PET-OMAD-S (machine-learned potential) predicts that Cd1 S1 Te5 Zn5 (space group Cm) has a ΘD (elastic) of 217.7 K.
PBEsol gives C2 N2 Nb3 V1 (space group P4/mmm) a volume of 10.3 Å³/atom.
r2SCAN predicts that ordered BeSe0.5S0.5 (space group Imma) (remark: doubtful: it includes the strain energy of another functional's geometry) has a formation energy referenced to the P4/nmm phases of BeSe and BeS of 0.647 meV atom⁻¹.
HSE06 predicts that Al2 C1 (space group P-3m1) (on the lattice of Al2B) has a N(E) within ~0.2 eV of EF of 0.314 states/eV per atom.
LDA gives Ba1 Mo2 O8 Sr1 (space group Pm) a theoretical energy band gap of 4.03 eV. In experiments on Ba1 Mo2 O8 Sr1 (alloy, I41/a), the band gap is 4.71 eV (nanostructure, UV-visible absorption).
r2SCAN+D3(BJ) gives Hf1 Se5 Sn1 Te1 Zr1 (space group Cm) a volume of 27.1 Å³/atom.
r2SCAN predicts that Ni1 Se1 Te1 (space group Pmn21) (on the lattice of PdTeSe) has a N(E) within ~0.2 eV of EF of 0.596 states/eV per atom, an unscreened plasma energy averaged over polarisation directions of 3.341 eV and a ρ × λ (directional average) of 19.61 10⁻¹⁶ Ω m².
BEEF-vdW predicts that antifluorite Li2O (+4.5% uniaxial strain along [001]) has an elastic strain energy of 11.27 meV atom⁻¹ and a uniaxial stress (+ tensile, − compressive) of 9.124 GPa.
HSE06 predicts that Ge2S3 (space group R-3) (+2% uniaxial strain along [0001], other dimensions held) has a theoretical energy band gap of 0.91 eV.
PBEsol predicts that ordered Cs2S0.5Se0.5 (space group P4/mmm) has an effective mass of electrons of 0.33 m_e.
WC gives Al4 Co1 (space group R-3m) a net magnetic moment μ of 0.11 μB/atom.
r2SCAN gives YMgB4 (space group P6/mmm) (2 + 2 superlattice) a volume of 10.8 Å³/atom.
LDA predicts that Ca1 La1 Se2 (space group P4/mmm) (remark: without LO-TO splitting) has an ω_max(Γ) of 201 cm-1.
PBEsol predicts that As4 Ga3 In3 Sb2 (space group P3m1) has an incompressibility of 55 GPa.
LDA predicts that Bi1 Ca4 Cl2 P1 (space group P2/m) has a directionally averaged hole effective mass (harmonic mean) of 0.294 m_e and a maximum zone-centre phonon frequency ω_max of the modelled cell of 263.6 cm-1.
HSE06 predicts that SnC6Si (space group P3m1) has a volume of 9.3 Å³/atom.